DFT results

Within PBEsol, MgSnZn<sub>2</sub>O<sub>4</sub> [P-42m] is found to have an electron effective mass of 0.41 m_e. Within r2SCAN, Ca2BiTaO6 [Pmm2] is found to have a lowest Γ-point phonon frequency excluding acoustic modes (imaginary reported as negative) of -149.8 cm⁻¹. GeSi<sub>7</sub> [I-42m] (-1.5% biaxial (001) strain at constant perpendicular cell length) was studied in Tersoff (force field), where its energy difference ΔE with respect to the unstrained lattice equals 6.271 meV per atom and its mean in-plane normal stress in the tension-positive convention equals -3.403 GPa. Ca<sub>4</sub>Li<sub>2</sub>PbBi [R-3m] was studied in PBE (remark: doubtful), where its N(E) within ~0.2 eV of E<sub>F</sub> equals 0.513 states/eV per atom. Within r2SCAN, TaWC [P3m1] is found to have a Debye temperature from elastic constants of 462.9 K. Sc<sub>2</sub>PBr [P4/mmm] was studied in PBEsol, where its mass density equals 4.633 g/cm³, its average nearest-neighbor distance equals 2.859 angstrom, its a-axis length equals 4.691 angstrom, its length of lattice vector c equals 3.270 angstrom and its average distance from the Sc site to the atoms in its nearest-neighbour shell equals 2.958 angstrom. yttrium orthoscandate (YScO<sub>3</sub>) [P6<sub>3</sub>/mmc] (uniaxial strain ∥ [1-100]: +0.8%) was studied in PBE, where its electron effective mass equals 0.93 m_e. SnGeTe2 [C2/m] (+1.5% biaxial strain in the (100) plane, other dimensions held) was studied in r2SCAN, where its calculated E<sub>g</sub>^dir equals 0.397 eV. CoFeNi<sub>6</sub> [Cmmm] was studied in MEAM (force field), where its V/N equals 11.1 Å3/atom. RuNiAl2 [P4/mmm] (+1% biaxial strain in the (110) plane) was studied in LAK, where its calculated band gap E<sub>g</sub> equals 0.00 eV. titanium monosilicide (TiSi) [P6<sub>3</sub>/mmc] was studied in LDA, where its formation energy equals -0.42 eV per atom. Experiment gives TiSi (Pnma) a formation enthalpy of -164.6 kJ/mol (298 K). Al<sub>3</sub>As<sub>2</sub>Sb [I-4m2] was studied in PBE+D3(BJ), where its harmonic average of the effective mass of holes over crystal directions equals 0.213 m_e. dirubidium selenide (Rb<sub>2</sub>Se) [Fm-3m] (constrained to the Rb<sub>2</sub>S lattice) was studied in PBEsol, where its lowest Γ-point phonon frequency excluding acoustic modes (imaginary reported as negative) equals 89.89 cm⁻¹, its one-third of the trace of the high-frequency dielectric tensor equals 3.477, its mean long-wavelength refractive index equals 1.865 and its birefringence (n<sub>e</sub> − n<sub>o</sub>) equals 0.000. Ga<sub>2</sub>AlN<sub>3</sub> [P3m1] was studied in PBE0@PBE, where its calculated band gap E<sub>g</sub> equals 4.07 eV. Measurements on Ga2AlN3 (alloy, P63mc) find a band gap of 4.09 eV (film, photoluminescence peak). Within HSE06@PBE, GeSi5N8 [I-4] (+0.75% biaxial strain in the (100) plane) is found to have a calculated E<sub>g</sub>^dir of 5.137 eV. Within PBEsol, Sr<sub>2</sub>HfSnO<sub>6</sub> [P4/mmm] (remark: doubtful) is found to have a calculated band gap E<sub>g</sub> of 2.69 eV.